Computed values

Task: estimate the rVV10 result for Co3AgAl4 (P3m1).
Answer: magnetic moment 0.4 μB/atom

Q: What does DFT (PBEsol) give for the strontium copper manganese germanide SrCuMnGe2 (I-4m2, tetragonal) (uniaxial [001] strain of +3%, laterally clamped)?
A: The magnetic moment is 0.7 μB/atom.

Q: What does vdW-DF give for the nickel sodium copper oxide NiNa2CuO4 (P2/m, monoclinic)?
A: The magnetic moment is 0.3 μB/atom.

Task: estimate the hybrid DFT (HSE06) result for the chromium palladium telluride Cr2PdTe6 (P-31m, trigonal) (uniaxial strain ∥ [11-20]: -0.5%).
Answer: magnetic moment 0.6 μB/atom

Task: estimate the SOGGA11 result for intermetallic Mn2Pd3Au3 (Pmmm, orthorhombic).
Answer: magnetic moment 1.2 μB/atom

Q: What does DFT (PBEsol) give for intermetallic Mn3Pd5 (P2/m, monoclinic)?
A: The magnetic moment is 0.0 μB/atom.

Task: estimate the DFT (PBEsol) result for intermetallic Cr7Sn (I4/mmm, tetragonal) (remark: doubtful).
Answer: magnetic moment 0.2 μB/atom

Task: estimate the DFT (PBEsol) result for the cesium nickel oxide CsNiO2 (Cmcm, orthorhombic) (AFM stacking of FM (001) layers).
Answer: magnetic moment 0.0 μB/atom

Q: What does PBEsol+SOC give for the manganese tungsten phosphide MnWP2 (P6_3/mmc, hexagonal)?
A: The magnetic moment is 0.4 μB/atom.

Q: What does r2SCAN+rVV10 give for C14H24CoN2O15As4 (C2/c, monoclinic)?
A: The magnetic moment is 0.1 μB/atom.

Task: estimate the DFT (LDA) result for intermetallic Mo2Ru7Co (P3m1, trigonal).
Answer: magnetic moment 0.0 μB/atom

Q: What does DFT (PBEsol) give for intermetallic Mg5Co6Al (Immm, orthorhombic)?
A: The magnetic moment is 0.3 μB/atom.

Task: estimate the DFT (LDA) result for brunogeierite (GeFe2O4).
Answer: magnetic moment 1.1 μB/atom

Task: estimate the hybrid DFT (HSE06) result for GdNbO4 (C2/c) (+1% uniaxial strain along [010]).
Answer: magnetic moment 1.2 μB/atom

Q: What does DFT (r2SCAN) give for Li7Mn5O12 (P2/m) (-3% biaxial strain in the (100) plane, other dimensions held)?
A: The magnetic moment is 0.5 μB/atom.

Task: estimate the HSEsol result for intermetallic Co2PdPtNi5 (P1, triclinic).
Answer: magnetic moment 1.0 μB/atom

Task: estimate the DFT (PBEsol) result for the hafnium titanium vanadium oxide Hf2TiVO8 (C2/m, monoclinic).
Answer: magnetic moment 0.1 μB/atom

Task: estimate the DFT (LDA) result for intermetallic HfTa2Fe3 (P4/mmm, tetragonal).
Answer: magnetic moment 0.3 μB/atom

Task: estimate the TM result for ZrTa2Fe3 (P4/mmm) (spins alternating (100) planes).
Answer: magnetic moment 0.0 μB/atom

Q: What does vdW-DF-cx give for inverse Heusler Mn2CoGe (F-43m, cubic)?
A: The magnetic moment is 0.7 μB/atom.
In experiments on it, the saturation moment per atom is 0.7475 μB (polycrystal, 5 K, SQUID).

Task: estimate the DFT (PBEsol) result for the hafnium vanadium oxide HfV3O8 (C2/m, monoclinic).
Answer: magnetic moment 0.2 μB/atom

Q: What does DFT (r2SCAN) give for intermetallic Ru5Al3 (Cmmm, orthorhombic)?
A: The magnetic moment is 0.0 μB/atom.

Task: estimate the vdW-DF-cx result for the indium tin chromium chloride InSnCrCl6 (P3, trigonal) (shear strain of +4.5% between the [1-100] and [11-20] directions).
Answer: magnetic moment 0.3 μB/atom

Task: estimate the DFT (r2SCAN) result for intermetallic Hf6MoCo5 (Immm, orthorhombic).
Answer: magnetic moment 0.3 μB/atom